MACE-MPA-0 (machine-learned potential) run on NbTi3O8 (Cm) finished: cell volume per atom = 13 Å^3/atom
GGA-PBEsol run on Pd2Ni2SiGe3 (Pm, monoclinic), (001) biaxial strain, ε = +1.2% finished: cell volume per atom = 14 Å^3/atom
r²SCAN run on Sn2HfGeAs4 (Cm) finished: cell volume per atom = 29 Å^3/atom
SevenNet-0 (machine-learned potential) run on Cu2InAlO4 (P-3m1) finished: cell volume per atom = 12 Å^3/atom
PET-OMat-S (machine-learned potential) run on Hf3Zr2O10 (R-3m, rhombohedral) finished: cell volume per atom = 11 Å^3/atom
GFN1-xTB (tight binding) run on CuAu-ordered Ga2PAs, (100) biaxial strain, ε = +2% finished: cell volume per atom = 24 Å^3/atom
LDA run on wurtzite SiC, (0001) biaxial strain, ε = -1% finished: cell volume per atom = 10 Å^3/atom [experiment: unstrained SiC (P63mc): volume = 10.34 Å³/atom (diffraction)]
r²SCAN run on Sn7Si9 (P3m1, trigonal) finished: cell volume per atom = 26 Å^3/atom
MACE-MPA-0 (machine-learned potential) run on AgSbTi2O6 (R3, rhombohedral), (0001) biaxial strain, ε = -2.25% (remark: doubtful: it relaxed to a cell whose proportions differ from the given one's by over 8%) finished: cell volume per atom = 14 Å^3/atom
PBE+D3(BJ) run on Cu2O (Pn-3m), +0.75% uniaxial strain along [001] finished: cell volume per atom = 13 Å^3/atom [experiment: unstrained Cu2O (Pn-3m): volume = 12.97 Å³/atom (diffraction)]
PET-OMAD-S (machine-learned potential) run on In2PAs (Pmm2, orthorhombic), (001) biaxial strain, ε = +3% finished: cell volume per atom = 27 Å^3/atom
PBE+D3(BJ) run on SnSSe (C2/m, monoclinic), uniaxial [010] strain of -1.5% finished: cell volume per atom = 24 Å^3/atom